Compound	Symmetry	Theory	Remark	Volume per atom [Å3/atom]	experimental value
TiIrO4	Cmmm	PBE	-	10.9	-
InGaP2	Pmn21	PBEsol	-	22.6	-
Au3AsS3	R3c	PBEsol	-	20.6	-
BaIn2SiGe	I4mm	PET-OMat-S (machine-learned potential)	-	27.5	-
Ga3Al2InN6	P31m	SevenNet-0+D3(BJ) (machine-learned potential)	-	11.7	-
Cd2SeS	Cm	PBEsol+D3	-	25.8	-
HfSnO4	P-42_1m	MACE-MPA-0 (machine-learned potential)	-	12.6	-
La3YZr4O14	R-3m	PBE	-	14.3	-
YSc2In2N5	Imm2	r2SCAN+rVV10	-	12.5	-
ordered Li4Si0.5Ge0.5O4	Amm2	SevenNet-0+D3(BJ) (machine-learned potential)	-	9.2	-
GaAl2P3	P3m1	PET-OMat-S (machine-learned potential)	-	20.9	-
alpha-magnesium dihydride	P4_2/mnm	PBEsol	-	10.0	volume = 10.27 Å³/atom (diffraction)
Al2NP	P3m1	PBEsol	-	14.9	-
KCdSb	P4/nmm	r2SCAN	-	32.2	-
Cd6SeS5	Cm	r2SCAN	-	25.9	-
TaNbTe5Se3	P1	r2SCAN	-	27.5	-
Al2PAs	P-4m2	PBE	-	22.2	-
Cd2Mn3Te5	R3m	PBEsol	not the ground state	31.9	-
HgZnS2	P3m1	PET-OMat-S (machine-learned potential)	-	23.4	-
HfZrTi2Mo2N6	Pm	PBE	-	10.6	-
ordered Ga0.75Al0.25N	Cm	LDA	-	10.8	-
CoCu3	Fm-3m	EAM (force field)	-	12.2	-
Mg2TiSiO6	R3	PBE	-	9.6	-
Y3Ag2	P4/mbm	MACE-MPA-0 (machine-learned potential)	-	26.5	-